We ran DFT-HSE06 on BeKAs (P-6m2) and found that its calculated smallest direct band-gap energy Eg,dir is 1.82 eV.
We ran r2SCAN+U on CoBaF5 (C2/m) and found that its formation energy is -3.06 eV per atom.
When ThBaAt6 (R-3) (temperature: 200) is calculated with Boltzmann equation in r2SCAN, the mean κ_lat at T = 200 K obtained by solving the phonon Boltzmann equation with r2SCAN force constants is 0.22 W m⁻¹ K⁻¹, the κ_lat along the lowest-conductivity axis (T = 200 K, BTE, r²SCAN) is 0.22 W m⁻¹ K⁻¹, the κL,max/κL,min at 200 K (r2SCAN, BTE) is 1.02, the average phonon linewidth-to-frequency ratio at 200 K from the Boltzmann transport equation with r2SCAN is 7.0 % and the fractional contribution of intermode tunnelling to κph at T = 200 K from the phonon Boltzmann equation in r2SCAN is 32 %.
When Rb2CrO4 (rubidium chromate) (P-3m1) is calculated with r2SCAN+U, the relative mass loss Δm/m0 for the first O2 release step is 5.6 %.
Experimentally, KFeO2 (Pbca) has an ordered moment of 3.91 μB (for Fe, neutron powder diffraction). When KFeO2 (potassium ferrite) (Pnma) is calculated with r2SCAN+U, the maximum magnetic moment on an individual atom is 3.65 μB, the magnetization is 0.00 T and the energy of the lowest non-ferromagnetic order relative to the ferromagnetic state is -361 meV per magnetic atom.
We ran GW (G₀W₀@r2SCAN) on YRbSe2 (R-3m) and found that its calculated band gap is 3.55 eV.
We ran DFT-r2SCAN on CaTa2N2 (R-3m) and found that its volume is 13.4 Å³/atom.
When Li3RbO2 (C2/m) is calculated with DFT-r2SCAN, the volume is 11.9 Å³/atom.
We ran DFT-PBE on HfCu3LiSe4 (P-43m) and found that its formation energy is -0.72 eV per atom.
When Cs4Au2CNCl (Cm) is calculated with r2SCAN+rVV10, the modulus of rigidity (G) is 9 GPa and the elastic modulus is 24 GPa.
We ran r2SCAN+U+rVV10 on TiMnRb2Br6 (Pmma) and found that its maximum magnetic moment on an individual atom is 4.52 μB, its magnetization is 0.00 T and its energy of the lowest non-ferromagnetic order relative to the ferromagnetic state is -65 meV per magnetic atom.
When Hf2BiCsO6 (R3m) is calculated with DFT-HSE06, the calculated band gap is 4.79 eV.